Computed values

[optB88-vdW] PbCuAu₂Se₄ in I4̄2m (remark: doubtful: it includes the strain energy of another functional's geometry): formation enthalpy = -0.04 eV/atom
[r²SCAN] AlCuZr in Imma: spin polarisation in the vicinity of the Fermi level = -4.53 %
[TASK] C4H9NO4Se in Pc, at 4.5 GPa: calculated energy band gap = 4.50 eV
[HSE06] Na2IrF6 in P-31m, at 10 GPa: net magnetic moment μ = 0.11 Bohr magnetons per atom
[SCAN] chalcopyrite magnesium silicon arsenide, strained +2.25% in shear between [100] and [001]: calculated energy band gap = 1.46 eV; vs measured: unstrained MgSiAs2 (I-42d): band gap = 1.83 eV
[MS1] Al₂CoIr in P4/mmm: cell volume per atom = 12.4 A^3/atom
[vdW-DF-C09] VMg₂O₃ in Immm: maximum local spin moment = 2.379 μB
[SOGGA] GeSeTe, 2D sheet, both in-plane lattice constants changed by -1%: lowest q = 0 optical phonon frequency ν_opt (minus sign if imaginary) = 70.50 cm^-1
[GGA-PBEsol] niobium disulfide, 2D sheet: N(E) within ~0.2 eV of EF = 0.611 states/eV per atom
[HSE06+D3] Al6Se5S in P3m1, at 0.5 GPa: lattice parameter along the a axis = 3.692 Å, cell parameter along the c axis = 24.54 Å, ρ_calc = 3.374 g/cc, mean NN distance = 2.413 Å, shortest Al nearest-neighbour distance = 2.343 Å, longest Al bond length in the first coordination shell = 2.569 Å
[GGA-PBEsol] Ti6RuPd in Pm-3: lowest q = 0 optical phonon frequency ν_opt (minus sign if imaginary) = 51.09 cm^-1
[PET-MAD-S 1.6+D3(BJ) (machine-learned potential)] ZnMgSrF₆ in P312, -0.5% (0001) biaxial strain: cell volume per atom = 13.7 A^3/atom
[HSE06] Fe6Cu3PdNi2 in P4/mmm: net magnetic moment μ = 1.68 Bohr magnetons per atom
[PET-OMat-S (machine-learned potential)] MoRuNb₂ in P4/mmm: cell volume per atom = 16.5 A^3/atom
[WC] LaClAt2 in R3m, +3% biaxial strain in the (0001) plane: directionally averaged hole effective mass (harmonic mean) = 0.526 m_0
[GGA-PBEsol] IrMnHfGe in F4̄3m: formation enthalpy = -0.45 eV/atom